Formula, Symmetry, System, Theory, Volume per atom [A^3/atom], experimental value
CdHgTe2, P-4m2, -, PW91, 36.2, -
Li2GaAlO4, P-3m1, -, MACE-MPA-0 (machine-learned potential), 10.7, -
Zr2SbN2, I4/mmm, at 2 GPa, DFT-LDA, 16.6, -
Ti₂CN, "Pmm2, no. 25", "(100) biaxial strain, ε = -1.2%", GFN1-xTB (tight binding), 10.0, -
ordered Zr₀.₅Ti₀.₅Si, "Pm, no. 6", -, MACE-MPA-0 (machine-learned potential), 16.3, -
cadmium zinc oxide (CdZn₂O₃), "I-4m2, no. 119", "(001) biaxial strain, ε = -0.75%", PET-MAD-S 1.6+D3(BJ) (machine-learned potential), 12.9, -
δ-WN, -, uniaxial strain ε = -1.5% along [11-20], DFT (PBEsol), 10.0, unstrained WN (P-6m2): volume 10.23 Å³/atom (diffraction)
Si₄C₃Ge, "Pmm2, no. 25", -, GFN1-xTB (tight binding), 14.6, -
niobium tungsten molybdenum sulfide (NbWMo₂S₈), "Cm, no. 8", under 6 GPa, PBE+D3(BJ), 16.2, -
LiOsCa2O6, Fm-3m, at 12 GPa, DFT (PBE), 10.5, -
LiNO₃, "R-3c, no. 167", -, DFT-LDA, 8.7, -
tetragonal PbTiO3, P4mm, -1% biaxial strain in the (110) plane, MACE-MPA-0 (machine-learned potential), 14.2, "unstrained PbTiO3 (P4mm): volume 12.62 Å³/atom (298 K, diffraction)"
Cd₃Se₂Te, "Imm2, no. 44", -, DFT (PBEsol), 30.2, -
KCrF3, I4/mcm, -, DFT (PBEsol), 14.0, volume 14.69 Å³/atom (diffraction)
potassium palladium fluoride (K₂PdF₄), "I4/mmm, no. 139", -, MACE-MPA-0 (machine-learned potential), 17.9, -
ordered SnHf₀.₅Ti₀.₅O₃, "Amm2, no. 38", uniaxial strain ε = -2.4% along [001], DFT (PBEsol), 13.1, -